C22H18N4O2S2 (P-1): theory against experiment

Volume. Calculations give 9.97 Å³/atom with r2SCAN+rVV10. Measurements give 10.63 Å³/atom (273 K, diffraction).